Simulation summary

At the HSE06 level, the (001) face of monoclinic CsAuSe₂S (space group C2/c) (thickness t = 10.6 Å) shows a theoretical electronic band gap of 2.55 eV.

At the GGA-PBEsol level, the (100) surface of Zr4TaC4 (space group I4/m) (7.3 Å film) shows a theoretical electronic band gap of 0.00 eV.

According to HISS, the (100) face of tetragonal BeCN₂ (space group I4̄m2) (thickness t = 14.8 Å) has a theoretical electronic band gap of 5.85 eV.

According to HISS, a (001)-oriented slab of HfCoAl₂ (~13 Å thick, indexed on the ordered crystal's axes) has a theoretical electronic band gap of 0.00 eV.

At the PBEsol+DMFT level, the (0001) face of hexagonal Ni₃In (space group P6₃/mmc) (thickness t = 6.2 Å) shows a theoretical electronic band gap of 0.00 eV. Experiment gives bulk Ni3In (P63/mmc) a band gap of 0 eV (a metal, no gap).

At the HSE12 level, the (100) face of monoclinic Fe₂Pd₈Ag (space group C2/m) (thickness t = 19.8 Å) shows a theoretical electronic band gap of 0.00 eV.

At the HSE06 level, VFe4AlSi2 (space group R-3m) shows a theoretical electronic band gap of 1.43 eV.

At the HSE06 level, orthorhombic Sc₂Te₃ (space group Fddd) shows a theoretical electronic band gap of 0.67 eV.

According to optB88-vdW, tetragonal Li₂AlGaSe₄ (space group P4̄2m) has a theoretical electronic band gap of 1.42 eV.

At the HSE06 level, triclinic CsSnSe₃ (space group P1̄) shows a theoretical electronic band gap of 2.24 eV.

According to SCAN+rVV10, the (10-10) surface of Sc3Pt2 (space group P-3m1) (7.9 Å film) has a theoretical electronic band gap of 0.00 eV.

According to HSE06, the (10-10) surface of Ba2RhNi2 (space group R-3m) (3.7 Å film) has a theoretical electronic band gap of 0.00 eV.

At the revPBE0 level, monoclinic Ba₂InSnAs (space group P2₁/m) shows a theoretical electronic band gap of 1.06 eV.

According to HISS, CaBi2O6 (space group P-31m) has a theoretical electronic band gap of 3.59 eV.

According to CAM-B3LYP, Al5InP2As3Sb (space group Pmm2) has a theoretical electronic band gap of 4.13 eV.

At the r²SCAN level, trigonal BaIrGaO₆ (space group P312) shows a theoretical electronic band gap of 0.00 eV.